Calculated properties

## stranskiite (CuZn2As2O8), (001)-oriented surface, 6.3-Å-thick slab
PBEsol results
magnetization M: 0.08 Bohr magnetons per atom

## LuIn2GaO6 (R3, No. 146), nitrogen on the oxygen site (site 1 of 2), 1 in every 24 substituted
SevenNet-l3i5 (machine-learned potential) results
substitutional energy: 4.45 eV

## β-mercury sulfide (F-43m, No. 216)
AM05 results
volume: 25.7 Å³/atom
experiment: volume = 25.05 Å³/atom (diffraction)

## ordered MoS1.5Te0.5 (P3m1, No. 156), neutral native molybdenum interstitial, 24 atoms per supercell, pure elements as reference
r²SCAN+rVV10 results
remark: doubtful: the cells may differ in a second way, such as a distortion that only some of them made, so their differences needn't come from the stated change
ΔE_f: 2.98 eV

## ordered BiOCl0.75Br0.25 (Amm2, No. 38), neutral native bromine interstitial, 24 atoms per supercell, pure elements as reference
PET-OMat-S (machine-learned potential) results
ΔE_f: 1.61 eV

## TaMo3N4 (P-3m1)
r2SCAN results
formation energy per atom: -0.63 eV/atom

## ordered MoS1.5Se0.5 (P3m1, No. 156), neutral antisite selenium on the molybdenum sublattice (next to 3 S and 3 Se), 24 atoms per supercell, pure elements as reference
PBE+D3(BJ) results
ΔE_f: 5.86 eV

## ordered Sn0.5Ge0.5 (C2/m, No. 12), (100)-oriented surface, 5.4-Å-thick slab
r²SCAN+rVV10 results
work function: 4.25 eV